crystal & symmetry & system & functional & remark & result & experiment \\
\hline
SiGe₇ & Cm, No. 8 & - & LDA & doubtful: it includes the strain energy of another functional's geometry & ΔH_mix from the P63/mmc end members Si and Ge 6.666 meV per atom & - \\
orthorhombic SiS2 & Ibam & P substituting for S, 1 in 24 & HSE06@PBE & doubtful & calculated widest band gap in the vicinity of the Fermi level 1.767 eV & - \\
TaNbRu6 & P4/mmm & Pd substituting for Ru (next to 8 Ru and 4 Ta), 1 in 24 & r²SCAN & - & unit cell dimension a 3.880 Å; lattice constant c 7.750 Å; ⟨d⟩ from the doped site to its 12 NNs 2.763 Å; change in cell volume per atom 0.131 % & - \\
GeSiCSn & R3m, No. 160 & - & PBE+D3 & doubtful: it includes the strain energy of another functional's geometry & ΔE_f 0.37 eV/atom & - \\
(110) molybdenum surface & Im-3m, No. 229 & t_film = 20.1 Å & r²SCAN & - & calculated E_g 0.00 eV & bulk Mo (Im-3m): band gap = 0 eV (a metal, no gap) \\
(001) rutile tungsten dioxide surface & P4₂/mnm, No. 136 & t_film = 5.4 Å & PBE & - & surface energy σ 1.23 J m⁻² & - \\
(110) thortveitite-type indium germanate surface & - & t_film = 10.5 Å & PBE0@PBE & - & calculated lowest direct band-gap energy E_dir 4.328 eV & bulk In2Ge2O7 (C2/m): band gap = 4.43 eV \\
Al₆As₄SbP & Cm, No. 8 & - & PBE & - & B_0 66 GPa & - \\
NaAlGe & P4/nmm & (100) surface, 8.4 Å film & PBE & doubtful & D(E) averaged from about 0.2 eV below to about 0.2 eV above E_F 0.120 states/eV per atom & - \\
(001) orthorhombic palladium monogermanide surface & - & t_film = 6.2 Å & r²SCAN & doubtful: it includes the strain energy of another functional's geometry & surface energy σ 1.29 J m⁻² & - \\
hexagonal lanthana & - & - & PBEsol & - & calculated E_g 3.79 eV & band gap = 5.5 eV (optical edge) \\
HfTiTa₂O₈ & I4/mmm, No. 139 & - & PBEsol & doubtful: the cell and its end members may not have kept one structure & mixing energy relative to HfTaO₄ and TiTaO₄ in the P4/mmm structure -12.12 meV per atom & - \\
Al₄GeO₈ & C2/m, No. 12 & - & PBE & - & calculated widest band gap in the vicinity of the Fermi level 3.861 eV; calculated E_LUMO − E_HOMO 3.861 eV & - \\
scandium aluminate & R3c, No. 161 & Al-site Sn (Sn(Al)), 1 out of 8 & LDA & - & unit cell dimension a 5.105 Å; lattice constant c 13.12 Å; ⟨d⟩ from the doped site to its 6 NNs 2.135 Å; change in cell volume per atom 3.879 % & - \\
TaPtAl2 & Pmc21 & - & PET-MAD-S 1.6 (machine-learned potential) & - & ΔE_f -0.48 eV/atom & - \\
(001) Co₃Cu₂ surface & Immm, No. 71 & t_film = 6.3 Å & r²SCAN & doubtful: it includes the strain energy of another functional's geometry & surface energy σ 1.90 J m⁻² & - \\
(10-10) AgLiCl₂ surface & R-3m, No. 166 & t_film = 8.6 Å & LDA & - & valence band maximum below the vacuum level 6.13 eV & - \\
Zn4SSe2Te & P3m1 & - & Stillinger-Weber (force field) & - & atomic volume 23.7 Å^3/atom & - \\
GaAlN2 & P4/mmm & (110) surface, 4.1 Å film & HSE06@PBE & - & calculated lowest direct band-gap energy E_dir 3.053 eV & - \\
ZrTaSnSe₂S₄ & - & 2D sheet & LDA & - & work function 5.82 eV & - \\
Be3ZnO4 & Amm2 & (110) surface, 5.1 Å film & PBEsol & - & surface energy σ 1.27 J m⁻² & - \\
(110) HfZrN₂ surface & P4/mmm, No. 123 & t_film = 6.8 Å & PBE & - & avg. NN distance r_NN 2.221 Å; film thickness (nucleus to nucleus) 4.803 Å; minimum distance between any two atoms 2.144 Å & - \\
CdZn3O4 & P3m1 & - & MACE-MPA-0 (machine-learned potential) & - & atomic volume 13.5 Å^3/atom & - \\
WTeS & C2/m, No. 12 & 2D sheet, 2-layer stack & PBE+D3(BJ) & - & avg. NN distance r_NN 2.506 Å; out-of-plane distance between the outermost atoms 10.54 Å; avg. interlayer spacing 6.627 Å & - \\
Hf₃TiO₈ & I-42m, No. 121 & neutral missing Hf atom (V(Hf)) (8-fold site), 24-atom supercell & PBE & - & net spin magnetic moment per cell 4 μ_B; largest single-site spin moment (m_max) 0.606 μ_B & - \\
fluorite-type niobium dihydride & Fm-3m, No. 225 & - & TPSS & - & D(E) averaged from about 0.4 eV below to about 0.4 eV above E_F 0.375 states/eV per atom & - \\
Al₅Sb₄Bi & I-4m2, No. 119 & - & r2SCAN+D4 & - & calculated widest band gap in the vicinity of the Fermi level 1.367 eV; calculated E_LUMO − E_HOMO 1.367 eV & - \\
IrCo₃Si₄ & R3, No. 146 & Ir-site Au (Au(Ir)), 1 out of 4 & PBEsol & - & substitution energy E_sub 2.61 eV & - \\
(110) TaMoCo₂ surface & Pmmm, No. 47 & t_film = 8.6 Å & PBE & doubtful: it includes the strain energy of another functional's geometry & surface energy σ 2.69 J m⁻² & - \\
SnSSe & C2/m, No. 12 & 2D sheet, 1L & PBE0@PBE & - & calculated lowest direct band-gap energy E_dir 2.486 eV & - \\
WSi₃C₄ & P3m1, No. 156 & - & r²SCAN & - & D(E) averaged from about 0.4 eV below to about 0.4 eV above E_F 0.178 states/eV per atom & - \\
VMoCo₂Si₂ & P-4m2, No. 115 & - & PW91 & doubtful & D(E) averaged from about 0.4 eV below to about 0.4 eV above E_F 0.734 states/eV per atom & - \\